Calculated properties

With PBEsol+D3(BJ), we obtain for AlGa5P6 (Cm) (+2% biaxial strain parallel to (100), zero out-of-plane strain) a computed band gap of 1.30 eV.
When unstrained BiOBr (phase not stated) is measured, the band gap is 2.73 eV (pristine photocatalyst). With HSEsol, we obtain for BiOBr (Pnma) (+2.25% biaxial strain in the (001) plane, other dimensions held) a computed band gap of 3.63 eV.
With PBE+D3(BJ), we obtain for O3-NiO2 (+2.4% biaxial strain parallel to (0001), zero out-of-plane strain) a computed band gap of 0.81 eV.
Calculations on Sc2AlGaN4 (P3m1) (-3.6% uniaxial strain along [1-100], other dimensions held) with DFT-PBEsol yield a computed band gap of 2.40 eV.
Experiment gives W0.5Mo0.5SSe (alloy, P63/mmc) an optical gap of 1.74 eV (nanostructure, UV-Vis absorbance). Calculations on ordered W0.5Mo0.5SSe (Pm) (+2% biaxial strain parallel to (001), zero out-of-plane strain) with hybrid DFT (HSE06) yield a computed band gap of 1.07 eV.
With revPBE, we obtain for Ti4HgPbC2 (P-6m2) a computed band gap of 0.00 eV.
With hybrid DFT (HSE06), we obtain for Li2BiNbO6 (Amm2) a computed band gap of 1.76 eV.
Calculations on Ag3NbSe4 (P-42m) with HSE06@PBE yield a computed band gap of 1.76 eV.
With PW91, we obtain for HfOs (Pm-3m) a computed band gap of 0.00 eV.
Measurements on Si0.5Ge0.5 (alloy, amorphous) find an optical gap of 1.43 eV (film, hydrogenated a-Si,Ge:H, about 50 at.% Ge, magnetron sputtered, Tauc plot). With DFT (r2SCAN), we obtain for SiGe (P-3m1) a computed band gap of 0.69 eV.
Calculations on VCoSi (F-43m) (under biaxial strain of -3% in the (001) plane) with DFT-PBE yield a computed band gap of 0.39 eV.
In experiments on unstrained GaSb (sphalerite, F-43m), the band gap is 0.68 eV (298 K). Calculations on GaSb (same cell size and shape as InSb) with r2SCAN+D3(BJ)-ATM+SOC yield a computed band gap of 0.00 eV.
Calculations on W3SnS7Se (P3m1) with DFT-PBEsol yield a computed band gap of 0.00 eV.
Experimentally, SiC (4H, P63mc) has a band gap of 3.26 eV (below 5 K). Calculations on SiC (P63/mmc) with rSCAN yield a computed band gap of 0.00 eV.
Calculations on In2AlAs3 (P3m1) with hybrid DFT (HSE06) yield a computed band gap of 0.77 eV.
Experimentally, Y2O3 (Ia-3) has a band gap of 5.6 eV (approximate). With HSE06@PBE, we obtain for Y2O3 (P6/mmm) (P-62m before relaxation) a computed band gap of 3.58 eV.
Calculations on a sheet of Ga2Te2ClI with HSE03 yield a computed band gap of 2.39 eV.
With DFT-PBEsol, we obtain for ordered Sr0.5Ca0.5Zr0.5Ti0.5O3 (F-43m) a computed band gap of 2.34 eV.
With TPSS, we obtain for Mo2Nb2CN3 (P3m1) (same cell size and shape as Mo2Ru2CN3) a computed band gap of 0.00 eV.
With PBE+D3, we obtain for Ga8As7P (P3m1) a computed band gap of 0.55 eV.
With DFT-PBE, we obtain for LaPbAlTiO6 (F-43m) a computed band gap of 2.58 eV.
With hybrid DFT (HSE06), we obtain for Ba2TiSnO6 (Pmm2) a computed band gap of 3.24 eV.
With optB88-vdW, we obtain for Nb3W2Mo (P3m1) (-0.8% axial strain in the [11-20] direction) a computed band gap of 0.00 eV.
As measured, unstrained WS2 (3R, R3m) has an optical gap of 2.07 eV. With DFT (LDA), we obtain for 3R-WS2 (R3m) (-2.4% biaxial strain in the (0001) plane) a computed band gap of 0.88 eV.